DFT results

At the PET-MAD-S 1.6 (machine-learned potential) level, In2PN [P-4m2] (at 2 GPa) shows a lowest zone-center optical phonon frequency (negative if imaginary) of 93.40 1/cm.

According to PBE, PbGe<sub>9</sub> (lead germanide) [Imm2] (-4.5% uniaxial strain parallel to [100]) has a DOS within ~0.2 eV of E<sub>F</sub> of 0.092 states/eV per atom, an energy relative to the unstrained structure of 15.24 meV atom⁻¹ and a uniaxial normal stress (compression negative) of -4.351 GPa.

According to PBE, Ba<sub>2</sub>TiSnO<sub>6</sub> (barium titanium tin oxide) [Pmm2] ((001) biaxial strain, ε = -1%) has a lowest zone-center optical phonon frequency (negative if imaginary) of -181.6 1/cm, an orientationally averaged electronic relative permittivity ε<sub>r</sub>,∞ of 5.132 and a n<sub>avg</sub> (long-wavelength limit, mean over directions) of 2.265.

According to PW91, MoSiC2 [P63mc] (+1% biaxial strain in the (0001) plane) (remark: doubtful: the average over energy may be far from the value at the Fermi level itself, and can even change the other way) has a DOS within ~0.2 eV of E<sub>F</sub> of 0.347 states/eV per atom.

According to PBEsol, otavite (CdCO<sub>3</sub>) [R-3c] has a conduction-band effective mass of 0.58 m₀.

According to PBEsol, HfTiN<sub>2</sub> (hafnium titanium nitride) [P4/mmm] (lattice parameters set to HfZrN<sub>2</sub> values) (remark: without LO-TO splitting) has a highest phonon wavenumber at q = 0 (without LO–TO splitting) of 470 1/cm.

According to PBEsol, a 2D form of SnSSe (remark: doubtful) has an ionization energy of 6.29 eV.

According to PBEsol, CeCdCuO<sub>4</sub> (cerium cadmium copper oxide) [I4mm] (+1% uniaxial strain parallel to [110]) has a cell volume per atom of 12.4 A^3/atom.

At the revPBE level, V<sub>3</sub>CrO<sub>8</sub> (vanadium chromium oxide) [Cmmm] (+1.5% equibiaxial strain in (001), other strain components zero) (remark: doubtful: it includes the strain energy of another functional's geometry) shows an energy relative to the unstrained structure of -13.39 meV atom⁻¹.

According to PBE, RuPdGe2 [Pmn21] (+0.75% biaxial strain in the (100) plane) has an energy relative to the unstrained structure of 1.505 meV atom⁻¹ and an average in-plane normal stress (+ tensile, − compressive) of 2.071 GPa.

At the LDA level, Li<sub>7</sub>TaO<sub>6</sub> (lithium tantalum oxide) [R3] (-1.5% uniaxial strain parallel to [0001]) shows a lattice parameter a of 5.470 Å, a c-axis lattice parameter of 14.20 Å, a density of 4.409 g/cm3, an average nearest-neighbor distance of 1.885 Å, a shortest center-to-vertex distance in the O coordination polyhedron of 1.827 Å and a maximum first-shell O–neighbour separation r<sub>max</sub> of 2.046 Å.

According to PET-OMat-S (machine-learned potential), cubic Ca<sub>2</sub>Ge ((001) biaxial strain, ε = +3%) has a cell volume per atom of 32.8 A^3/atom. Experimentally, unstrained Ca2Ge (P63mc) has a volume of 31.39 Å³/atom (diffraction).

At the PET-OMAD-S (machine-learned potential) level, the La-Pd-Zn-Sn compound La<sub>2</sub>Pd<sub>2</sub>ZnSn [Pc] shows a Voigt–Reuss–Hill shear modulus of 19.41 GPa and a polycrystalline Young's modulus (Hill) of 53.13 GPa.

At the GFN1-xTB (tight binding) level, In4AlP5 [R3m] (remark: without LO-TO splitting) shows a highest phonon wavenumber at q = 0 (without LO–TO splitting) of 372 1/cm.

According to r2SCAN+D3(BJ), 2H-SnS2 [P-3m1] has an energy relative to the Fd-3m phase of -1.99 meV atom⁻¹.

According to r2SCAN, Nb<sub>3</sub>AsP<sub>2</sub> [Cm] ((010) biaxial strain, ε = +2%) (remark: doubtful: the average over energy may be far from the value at the Fermi level itself, and can even change the other way) has a DOS within ~0.4 eV of E<sub>F</sub> of 0.272 states/eV per atom.